Computed values

| crystal | space group | system | functional | remark | result | experiment |
|---|---|---|---|---|---|---|
| beryllium cadmium mercury selenide Be2CdHgSe4 | I-4 | - | DFT-PBEsol | - | lowest ω_opt(Γ) (< 0 if imaginary) 45.77 cm^-1; average electronic part of the relative permittivity 7.972; mean phonon thermal conductivity κ_ph at a temperature of 300 K 3.420 W/mK; 300 K lattice thermal conductivity (LTC) transverse to the c axis 3.671 W/mK; κ_L,c(300 K) 2.919 W/mK; average κ_L at 300 K (isotopically pure) 3.470 W/mK | - |
| intermetallic SrTiPt2Sn | I-4m2 | - | vdW-DF3-opt1 | - | V/N 21 Å^3/atom | - |
| indium gallium aluminum phosphide InGa3Al2P6 | Pmm2 | - | DFT-PBEsol | doubtful | ε_s 12 | - |
| intermetallic MgAuCuSn | F-43m | - | HSE03 | doubtful: the cell is unstable against strain in DFT | elastic stiffness coefficient c11 67.99 GPa; elastic stiffness coefficient c12 87.25 GPa; elastic stiffness coefficient c44 12.59 GPa | - |
| Zr3N2 | R3m | - | DFT (r2SCAN) | - | density of states within about 0.2 eV of the Fermi energy 0.704 states/eV per atom; ħω_p (directional average) 3.043 eV; ħω_p,ab 2.986 eV; Drude plasma frequency for light polarized along c 3.152 eV; mean ρ_0 × λ over crystal directions 15.76 10⁻¹⁶ Ω m²; resistivity–mean free path product in the basal plane 17.07 10⁻¹⁶ Ω m² | - |
| cubic perovskite BaNbO3 | Pm-3m | - | DFT-PBEsol | - | λ 0.199; electron MFP at 300 K 17.79 nm | - |
| Ti3TaNb2W3Al3 | Imm2 | +2% biaxial strain in the (001) plane, other dimensions held | hybrid DFT (HSE06) | - | elastic strain energy 16.38 meV atom⁻¹; average in-plane stress (tensile positive) 7.719 GPa | - |
| HfZrCO | P4/mmm | - | DFT (LDA) | without LO-TO splitting | maximum zone-center phonon frequency (no LO-TO splitting) 568 cm^-1 | - |
| manganese aluminum fluoride MnAlF5 | Immm | +0.8% biaxial strain in the (100) plane | HSE06+BSE | - | E_b (lowest direct exciton) 2.345 eV; n_BSE(589 nm) 1.404 | - |
| intermetallic Ca2Ag6AlGa3 | P-6m2 | - | DFT (r2SCAN) | - | V/N 20 Å^3/atom | - |
| RuRh4Co5 | P4/mmm | - | PBEsol+SOC | - | calculated electronic band gap 0.0 eV | - |
| intermetallic Ag5Cu3 | P4/mmm | - | hybrid DFT (HSE06) | - | bulk elastic modulus 96 GPa | - |
| Cs2Au2HfSe3S | P1 | - | rev-vdW-DF2 | - | m_e* 0.25 mₑ | - |
| GaAl3N4 | P-4m2 | - | DFT (r2SCAN) | - | lowest ω_opt(Γ) (< 0 if imaginary) 190.1 cm^-1; mean phonon thermal conductivity κ_ph at a temperature of 300 K 125.2 W/mK; 300 K lattice thermal conductivity (LTC) transverse to the c axis 149.2 W/mK; κ_L,c(300 K) 77.14 W/mK; average κ_L at 300 K (isotopically pure) 129.9 W/mK | - |
| yttrium tin antimonide YSnSb2 | P4/mmm | - | DFT-PBEsol | - | density of states within about 0.4 eV of the Fermi energy 0.504 states/eV per atom; highest Γ-point phonon frequency of the simulation cell 180.6 cm^-1 | - |
| intermetallic Mn3Pt | Pm-3m | +3% biaxial strain in the (110) plane, other dimensions held | AM05 | - | net spin moment 0.5 μB per atom | - |
| intermetallic Pt3Au6Zn2Hg | Cmm2 | - | DFT (r2SCAN) | - | V/N 17 Å^3/atom | - |
| titanium sulfide TiS | P-6m2 | - | DFT (LDA) | - | V/N 14 Å^3/atom | TiS (R-3m): volume = 14.86 Å³/atom (diffraction) |
| strontium tin telluride SrSn2Te3 | P-3m1 | - | DFT-PBEsol | - | Debye temperature derived from elastic moduli 212.4 K | - |
| SrCa2TeO6 | R-3 | - | DFT-PBEsol | without LO-TO splitting | maximum zone-center phonon frequency (no LO-TO splitting) 690 cm^-1 | - |
| ZrSnS2Se2 | Pm | - | BEEF-vdW | - | heat of formation -0.9 eV atom⁻¹ | - |
| rubidium zirconium bromide Rb2ZrBr6 | Fm-3m | - | DFT-PBEsol | - | heat of formation -1.8 eV atom⁻¹ | - |
| Ru2CO | I41/amd | - | AM05+U | - | density of states within about 0.2 eV of the Fermi energy 0.972 states/eV per atom | - |
| RhNi2Ag3 | P4/mmm | - | PBEsol+DMFT | - | highest long-lived on-site d-electron moment in the paramagnetic (PM) phase 0.556 μ_B; max. instantaneous d moment 1.224 μ_B; quasi-particle mass in units of the bare band mass 2.191 | - |
| intermetallic LaGd2Pb9 | P-3m1 | - | SevenNet-l3i5 (machine-learned potential) | - | bulk elastic modulus 45 GPa | - |
| In3SiCN3 | Pm | - | DFT (r2SCAN) | - | theoretical density 6.343 g/cc; average nearest-neighbor distance 1.971 Å; lattice parameter a 5.561 Å; b lattice parameter 3.368 Å; unit cell dimension c 5.962 Å; interaxial angle β in the conventional cell 90.58 ° | - |
| Cd3Ga3Sb3SeS2 | Cm | - | DFT (r2SCAN) | - | calculated electronic band gap 0.6 eV | - |
| silver copper indium telluride AgCuIn2Te4 | I-42m | - | DFT (r2SCAN) | without LO-TO splitting | maximum zone-center phonon frequency (no LO-TO splitting) 175 cm^-1 | - |
| InB3N2As2 | P3m1 | - | PET-MAD-S 1.6 (machine-learned potential) | - | V/N 12 Å^3/atom | - |
| intermetallic Hf2VW | Fm-3m | - | PET-OMat-S (machine-learned potential) | - | lowest ω_opt(Γ) (< 0 if imaginary) 79.70 cm^-1 | - |
| Sr2Ag2SiGe | P4mm | - | mBEEF | - | V/N 25 Å^3/atom | - |
| MgCdInBi | Pmmm | -0.8% uniaxial strain along [001] | MACE-MPA-0 (machine-learned potential) | doubtful: it relaxed to a cell whose proportions differ from the given one's by over 8%; without LO-TO splitting | maximum zone-center phonon frequency (no LO-TO splitting) 152 cm^-1 | - |